First-principles data

Task: estimate the ωB97M-V/C-PCM//B3LYP-D4 with no outer waters result for the aqueous equilibrium [Bi(H2O)8]³⁺ + C3H4N2 ⇌ [Bi(C3H4N2)(H2O)7]³⁺ + H2O (ligand, in any protonation state: pyrazole) (remark: the same calculation in ωB97M-V/SMD missed its lab check).
Answer: log10 of the binding constant at 25 °C 2.7

Task: estimate the PBE0-D3(BJ)/SMD//B3LYP-D4 result for the aqueous cleavage of the Si-C bond of Si(OSiH3)3-CH3 (a cluster model of a low-k organosilicate) by OH⁻ with N(CH3)4⁺ (3 further explicit waters, etchant at 1 mol/L, its parts already together, associative path) (remark: this method missed its lab check).
Answer: Gibbs energy of the reactant complex relative to the separated reactants (25 °C) 33.0 kJ/mol, Gibbs energy of the first transition state relative to the separated reactants (Si-O forms, 25 °C) 60.2 kJ/mol, Gibbs energy of the intermediate relative to the separated reactants (adduct, 25 °C) 23.7 kJ/mol, Gibbs energy of the second transition state relative to the separated reactants (Si-C breaks and H transfer, 25 °C) 132.9 kJ/mol and Gibbs energy of the product complex relative to the separated reactants (25 °C) -100.8 kJ/mol

Q: What does PBEsol on HSE06 geometries give for the model's 3 Si atoms bonded to three Si and one O in the Si in a stack of SiO₂ on (001) silicon under 1.5% in-plane biaxial compression (remark: atoms' shifts narrowly missed their lab check; one small model of the interface; the frozen core made Si's shifts 12% too large in test molecules)?
A: The mean initial-state Si 2p binding-energy shift (relative to the mean line inside the Si) is 0.34 eV, the lowest initial-state Si 2p binding-energy shift (relative to the mean line inside the Si) is 0.10 eV and the highest initial-state Si 2p binding-energy shift (relative to the mean line inside the Si) is 0.57 eV.

Task: estimate the HSE06 + Boltzmann transport with a constant relaxation time result for CaZn2 [P63/mmc] (r2SCAN structure) (remark: the same calculation in r2SCAN missed its lab check on Hall coefficients for a constant mean free path).
Answer: ordinary weak-field Hall coefficient at 295 K (negative if electron-like) (field along a) 1.44 ×10⁻¹⁰ m³/C, ordinary weak-field Hall coefficient at 295 K (negative if electron-like) (field along c) 1.90 ×10⁻¹⁰ m³/C and ordinary weak-field Hall coefficient at 295 K (negative if electron-like) (averaged over directions) 1.59 ×10⁻¹⁰ m³/C

Q: What does LAK + Landauer transport give for a melt-quenched TiN film of about 15 Å thickness between two fcc Cu(111) crystals (the lowest in energy of 3 small samples, listed from the bottom up, close-packed rows parallel, the two leads twinned) (remark: the same calculation in r2SCAN missed its lab check on sharp joins of pure metals; a learned potential made the glass; the film is partly ordered)?
A: The specific resistance is 5.03 fΩ m², the mean electron reflection probability is 84.9 % and the Landauer conductance per area is 0.1688 ×10¹⁵ S/m².

Q: What does r2SCAN on r2SCAN+rVV10 geometries give for the adsorbed product of the step O-H* + O-Mg(C5H5)* → (O)2Mg* + CpH (earlier: MgCp2 binds at O-H and loses Cp as CpH) on a-InGaZnO₄ functionalized with OH at 6.9 groups/nm² (coverage 0.86 per nm²) (remark: one small patch, and a learned potential made the glass; the surface is metastable, as it has a lower form; the product may have lower forms)?
A: The shift of the vacuum level by the adsorbate (relative to the adsorbate-free surface) is 0.66 eV.

Q: What does r2SCAN+rVV10 give for PhSH adsorbed on TiN(111), with a full layer of NH in the places of the next N (coverage 1.08 per nm², intact) (remark: an idealized termination)?
A: The deformation energy of the surface is 0.04 eV, the deformation energy of the adsorbate is 0.08 eV, the interaction energy of the deformed adsorbate and surface is -0.73 eV and the nonlocal dispersion term of the adsorption energy is -0.45 eV.

Task: estimate the r2SCAN with HSE06 band edges result for a Cu atom occupying a C lattice site (CuC) in 3C-silicon carbide [F4̄3m] (remark: less sure for a partly filled d or f shell; a lower state may be missing; this method missed its lab check).
Answer: transition level above valence band (+2/+1) 1.45 eV, transition level below conduction band (+2/+1) 0.78 eV, transition level above valence band (+1/0) 1.82 eV and transition level below conduction band (+1/0) 0.40 eV

Q: What does optB88-vdW//PBE0-D3(BJ) give for the gas-phase reaction Al(CH3CH(CH2)CH3)2(iPr-amd) → Al(CH3CH(CH2)CH3)(iPr-amd) + CH3CH(CH2)CH3 (iPr-amd: N,N'-diisopropylacetamidinate) (remark: not checked against measurements)?
A: The reaction enthalpy at 298 K is 324.8 kJ/mol.

Task: estimate the ωB97M-V//r2SCAN+rVV10 result for the reaction Cl* + H* → HCl(g) (recombinative desorption) at the two atoms of one dimer (In-Cl and P-H) on otherwise adsorbate-free InP(001) in the 2×4 mixed-dimer structure (2.77 nm² cell) (remark: not checked against measurements).
Answer: reaction energy (to the separated products) 1.61 eV

As measured, Cu2Sb (P4/nmm) has a = 4.001, c = 6.103 Å (295 K, powder XRD).
Q: What does r²SCAN give for Cu₂Sb (dicopper antimonide) [P4/nmm]?
A: The lattice constant a is 4.003 Å and the lattice constant c is 6.046 Å.

Task: estimate the optB88-vdW//rev-vdW-DF2 result for the reaction NiCp(NO)* → Ni(cyclo[CCHCHCHCH])(NO)* + H* on Ni(111) (remark: this method puts whole depositions too far uphill; a ligand is bound by another atom than usual).
Answer: reaction energy (each species adsorbed separately) -0.40 eV

Q: What does ωB97X-D3(BJ) give for the gas-phase ligand exchange Mo(CH2CHCH2)Cp(CO)2 + BH3 → MoHCp(CO)2 + BH2CH2CHCH2?
A: The reaction entropy at 298 K and 1 bar is 54.3 J/(mol K) and the zero-point contribution to the reaction enthalpy is 1.2 kJ/mol.

Task: estimate the r2SCAN-D4/SMD//B3LYP-D4 with no outer waters result for the aqueous conversion of [Hf(CH4N2O)(OH)4(H2O)] (octahedral, singlet, ligand bound by 1 carbonyl O) to [Hf(CH4N2O)(OH)4] (trigonal bipyramidal, singlet, ligand bound by 1 carbonyl O) (balanced by liquid water; ligand, in any protonation state: urea) (remark: not checked against measurements).
Answer: standard Gibbs energy change at 25 °C 10.8 kJ/mol

Q: What does r2SCAN+rVV10 give for tricarbonyl(1,3-cyclohexadiene)ruthenium adsorbed on a full inhibitor layer of 3-hexyne (bound by hexyne → C6H9* + ½ H2; 3.2 per nm²) on clean Ru(0001) (1.57 nm² cell)?
A: The shortest distance from the molecule's H to an inhibitor's H is 2.28 Å, the height of the precursor's Ru above the undisturbed layer's top heavy atom is 2.6 Å and the net Bader charge of the adsorbed molecule is -0.02 e.

Q: What does HISS give for a three-Ga-backed N dangling-bond trap near the Al2O3-on-GaN(0001) interface (1.1 Å into the GaN from interface 2, the N face, (000-1), of GaN against Al2O3, total charge 0, reaction: N-H + H′2 → N-H′ + HH′) (remark: one path at one site in one model; not checked against measurements)?
A: The energy of the initial state relative to the neutral passivated site alone and H2 in the gas is 1.33 eV, the energy of the transition state relative to the neutral passivated site alone and H2 in the gas is 3.40 eV and the energy of the final state relative to the neutral passivated site alone and H2 in the gas is 1.33 eV.

Task: estimate the r2SCAN ΔSCF result for an O atom (bonded to 1 Hf at 2.09 Å and 2 W at 2.09 to 2.14 Å; 1.4 Å outside the electrode's outer plane that the polarization points away from) in a stack of orthorhombic Hf0.5Zr0.5O2 between W(001) electrodes with 6.0 more O per nm² (remark: atoms' shifts narrowly missed their lab check; one small model of the interface; the stack has a lower, rebuilt form; the oxide's binding energies are probably too high).
Answer: core-level O 1s binding energy (from the Fermi level, calibrated to one measured line) 530.29 eV

Task: estimate the HSE result for interstitial H near the interface of SiO2 on Si0.75Ge0.25(110) strained to Si (0.6 Å into the Si0.75Ge0.25 from interface 2, bonded to 1 O at charge +1, bonded to 1 Si at charge -1) (remark: one site in one model; its depth differs with its charge).
Answer: net spin moment (charge state +1) 0.00 μB, length of the H atom's shortest bond, to O (charge state +1) 0.973 Å and intrinsic atomic orbital (IAO) charge of the H atom (charge state +1) 0.44 e

Task: estimate the r2SCAN+rVV10 result for the etch step (*Si)(*SiH)SiF2 + HCl(g) → (*Si)SiClF2 + *SiH2 (HCl breaking the Si-Si chain bond; once the site has reacted with 1 HF) on Si(110), with one H on each top Si atom (1.25 nm² cell).
Answer: zero-point correction to the activation barrier (from the adsorbed state) -0.06 eV, zero-point correction to the transition-state energy (relative to the separated reactants) -0.02 eV, zero-point correction to the adsorption energy before reaction 0.04 eV and zero-point correction to the reaction energy (from the separated reactants to the product) 0.08 eV

Q: What does HSE give for the O–O complex (Oᵢ–Oᵢ) in HfZrO₄ (HZO) [Pc] (an ordered alloy, in its lowest form at each charge) (remark: not checked against measurements)?
A: The relaxation volume (charge 0) is 12.6 Å³, the slope of the formation energy with tensile biaxial strain in the (001) plane (charge 0) is -108 meV/% and the slope of the formation energy with tensile strain under uniaxial stress along [100] (charge 0) is -62 meV/%.

Q: What does B2GP-PLYP-D3(BJ)//ωB97X-D3(BJ) give for the gas-phase dissociation MgCl(NEt2) → MgCl + NEt2 (remark: not checked against measurements)?
A: The bond dissociation energy at 0 K is 3.01 eV.

Q: What does r2SCAN+rVV10 give for antiparallel bilayer HfS₂ halfway between the AbC AcB and AbC BaC stackings (at -2% biaxial strain, sites lettered from the bottom, anions in capitals) (remark: not checked against measurements)?
A: The energy relative to AbC AcB stacking is 11.32 meV per unit cell and the interlayer spacing between the facing atomic planes is 3.159 Å.

Q: What does r2SCAN on PBEsol geometries give for S on Rh's site at the 1/2⟨110⟩ 60° dislocation in Rh [Fm-3m] (Burgers vector 1/2⟨110⟩, line along ⟨110⟩, glide plane (111), one defect per 8.0 Å of line) (remark: this method missed its lab check in other metals)?
A: The binding energy to the dislocation (positive if they attract) is 0.83 eV.

Task: estimate the LC-ωPBE-D3(BJ)/SMD//B3LYP-D4 with no outer waters result for the aqueous conversion of [VF3(OH)(H2O)2] (distorted octahedral, doublet) to [VF3(OH)(H2O)] (trigonal bipyramidal, doublet) (balanced by liquid water) (remark: not checked against measurements).
Answer: standard Gibbs energy change at 25 °C 7.9 kJ/mol

Q: What does CCSD(T)//ωB97X-D3(BJ) give for dissociative electron ionisation of isolated H₂NCH₂CH₂NH₂ to NH₂CH₂CH₂NH⁺ + H + 2e⁻ (cation rearranged) (parent molecule: ethylenediamine)?
A: The thermochemical threshold energy at 0 K is 9.28 eV.

Task: estimate the r²SCAN result for an In atom (bonded to 7 O; 2.96 Å from the defect) at interstitial H (charge -1; as a hydroxyl; nearest metals Zn at 2.3 Å, In at 2.6 Å, In at 2.7 Å, In at 3.0 Å and In at 3.0 Å) in amorphous InGaZnO_x (In/Ga/Zn molar ratio 2/1/1) (remark: such values missed their lab check, which had only other elements; a learned potential made the glass; it may ionize in a larger cell; metals trap two of the electrons, and in HSE06 such forms are almost never as stable as charge +1; the sign means little, as η is near 1).
Answer: quadrupole coupling C_Q of ¹¹⁵In -168 MHz and field-gradient asymmetry η 0.90

Task: estimate the r2SCAN-D4/SMD//B3LYP-D4 result for rupture of the silicon–carbon bond of the low-k organosilicate model compound Si(OH)₃-CH₃ by H₃PO₄ in an aqueous medium (3 further explicit waters, etchant at 1 mol/L, dissociative path) (remark: this method missed its lab check).
Answer: Gibbs energy of the reactant complex relative to the separated reactants (25 °C) 8.6 kJ/mol, Gibbs energy of the first transition state relative to the separated reactants (Si-C breaks and 2 H transfers, 25 °C) 148.5 kJ/mol, Gibbs energy of the intermediate relative to the separated reactants (with the bond broken and nothing in its place, 25 °C) 124.9 kJ/mol, Gibbs energy of the second transition state relative to the separated reactants (Si-O forms and 4 H transfers, 25 °C) 137.4 kJ/mol and Gibbs energy of the product complex relative to the separated reactants (25 °C) -79.0 kJ/mol

Q: What does r²SCAN give for the Σ13 (31-40) twin boundary in WC-type MoP (remark: not checked against measurements)?
A: The work of separation to the crystal's plain, relaxed faces is 3.69 J/m² and the work of cleaving the perfect crystal on the boundary's planes is 4.93 J/m².

Task: estimate the r2SCAN+rVV10//rev-vdW-DF2 result for the bond-breaking step that turns adsorbed CH₃O into adsorbed HCHO plus hydrogen adatom on Al/Ni-terminated NiAl(110) (remark: the same calculation in rev-vdW-DF2 missed its lab check).
Answer: activation barrier from the adsorbed reactant 1.21 eV

Task: estimate the RPBE//rev-vdW-DF2 result for CO adlayer on the Pt(111) surface (1.29 nm² cell).
Answer: mean adsorption energy per adsorbate (negative if bound) (13.2 per nm²) -0.62 eV and mean adsorption energy per adsorbate (negative if bound) (14.8 per nm²) -0.44 eV

Q: What does rev-vdW-DF2 give for vanadium on W's site in free-standing monolayer WS2 (2H) under 2% biaxial compression (remark: not checked against measurements)?
A: The formation energy when neutral (from bcc V and bcc W) is 0.01 eV.

Q: What does LAK on r2SCAN geometries give for a Zn atom (bonded to 4 O; 3.97 Å from the defect) at an O vacancy holding two H (charge +2; as one H on metal and a hydroxyl; the missing O was bonded to 4 Zn; nearest metals Zn at 2.0 Å, Zn at 2.3 Å, Zn at 2.3 Å, Zn at 2.3 Å and Zn at 3.5 Å) in amorphous InGaZnO_x (In/Ga/Zn molar ratio 1/1/4) (remark: such values missed their lab check; a learned potential made the glass)?
A: The quadrupole coupling C_Q of ⁶⁷Zn is -16.2 MHz.